DFT results

Q: What does DFT (r2SCAN) give for 2H-BaNiO3 (ε_biax = +1% in the (0001) plane)?
A: The hole effective mass m_h* harmonically averaged over directions is 2.204 mₑ, the energy relative to the unstrained structure is 1.488 meV atom⁻¹ and the ⟨σ_∥⟩ (tension positive) is 2.147 GPa.

Task: estimate the DFT (r2SCAN) result for SrRh2SiGe (#129).
Answer: volume per atom 18.1 A^3/atom

Experimentally, Li3SbO4 (P2/c) has a volume of 9.49 Å³/atom (293 K, diffraction).
Task: estimate the mBEEF result for Li3SbO4 (#139).
Answer: volume per atom 9.1 A^3/atom

Q: What does DFT (PBEsol) give for Nb5RuGe2 (#115)?
A: The formation energy from the elements is -0.42 eV atom⁻¹.

Task: estimate the rev-vdW-DF2 result for TiMo3Se6Te2 (Imm2) (at 4 GPa).
Answer: electronic DOS in a window of about ±0.4 eV centered on the Fermi energy 0.433 states/eV per atom

Q: What does DFT (PBEsol) give for Nb2Co2In (#127) (uniaxial [100] strain of +3%)?
A: The electronic DOS in a window of about ±0.2 eV centered on the Fermi energy is 0.769 states/eV per atom, the energy relative to the unstrained structure is 6.325 meV atom⁻¹ and the longitudinal stress in uniaxial tension (+) or compression (−) is 4.287 GPa.

Task: estimate the DFT (PBEsol) result for γ′-AlCo3.
Answer: element-resolved orbital moment for the most magnetic element 0.083 μ_B

Task: estimate the rVV10 result for C8H6S2 (#14) (remark: doubtful).
Answer: conduction-band effective mass 2.66 mₑ